Computed values

Sc2MnS4Cl2 (I4/mmm) / LDA / net spin moment: 0.33 Bohr magnetons per atom
Mn5Si3-type Zr5Si3 (P63/mcm) / PBE / DOS near EF (about ±0.4 eV): 0.509 states/eV per atom
calcium titanium tin oxide Ca2TiSnO6 (P4/mmm), same cell size and shape as Sr2TiSnO6 / BLYP+U / calculated Eg (direct): 2.623 eV
TaMo3 (Cmmm) / SevenNet-l3i5 (machine-learned potential) / formation enthalpy: -0.10 eV atom⁻¹
sodium lithium oxide NaLiO (P6_3/mmc) / WC / calculated Eg (direct): 2.870 eV
Al2NP (Cm) / r²SCAN / harmonic average of the effective mass of holes over crystal directions: 0.456 m_0
BaCO3 (Pnma) / PBE / calculated electronic band gap: 4.39 eV
intermetallic Mg2AuAg (Fm-3m), (111)-plane biaxial strain: +3% / revPBE (remark: doubtful) / E_strain: 14.93 meV per atom
BaNi3Tl6 (Cmcm) / PBE / net spin moment: 0.00 Bohr magnetons per atom
ordered In0.5Al0.5P (P3m1), (11-20)-plane biaxial strain: -1% / GW (G0W0 from PBE) / calculated Eg (direct): 2.335 eV [experimental value: In0.5Al0.5P (zincblende random alloy, F-43m): smallest direct gap = 2.6 eV (film, low-temperature optical absorption)]
ordered GaP0.2Sb0.8 (P4/mmm) / PBE (remark: doubtful) / DOS near EF (about ±0.2 eV): 0.477 states/eV per atom
barium lead tin oxide BaPbSn2O6 (Amm2) / PBE / atomic volume: 14.8 Å3/atom
intermetallic NbVNi6 (C2/m), uniaxial strain ∥ [001]: -1% / PBE / DOS near EF (about ±0.2 eV): 0.534 states/eV per atom
hexagonal ZnS, uniaxial strain ∥ [11-20]: +1.6% / PBEsol / mean strain normal to the load axis: -0.480 %
intermetallic Cu4PdNiSn2 (Pmm2) / MACE-MPA-0 (machine-learned potential) / formation enthalpy: -0.12 eV atom⁻¹
In2Ga2SSe3 (P3m1), (0001)-plane biaxial strain: -2% / PBE+D3(BJ) / strain perpendicular to the (0001) plane: 1.145 %
AlGa2P3O12 (C2) / HSE06@PBE / calculated Eg (direct): 6.666 eV
indium aluminum oxide InAlO3 (Pm-3m) / PBE / DOS near EF (about ±0.2 eV): 0.270 states/eV per atom / Hill-averaged shear modulus GH: 81.55 GPa / E_Hill: 212.4 GPa / C11: 265.6 GPa / C12: 136.1 GPa / C44: 95.12 GPa
intermetallic Co3Cu3Sn2 (Pmm2), uniaxial strain ∥ [100]: -1.2% / PBEsol / longest Cu bond length in the first coordination shell: 2.910 Å / mean strain normal to the load axis: 0.400 %
tantalum nitride Ta8N5 (Cmmm) / PBE / atomic volume: 12.7 Å3/atom
La4CrGa6Ge6 (Im-3m) / PBE / cell parameter a: 8.925 Å
Cd2SSe (R3m), R3m order with 12% unlike pairs / r²SCAN+rVV10 (remark: doubtful: it includes the strain energy of another functional's geometry) / energy per atom referenced to the R3m-ordered phase with 25% unlike pairs: -0.166 meV per atom
intermetallic MnFe3Co2Ni2 (Fmmm), biaxially strained by +2% in the (001) plane, cell otherwise fixed / LDA / calculated electronic band gap: 0.00 eV
strontium hafnium tin oxide Sr2HfSnO6 (Fm-3m) / PBE / harmonic average of the effective mass of holes over crystal directions: 1.234 m_0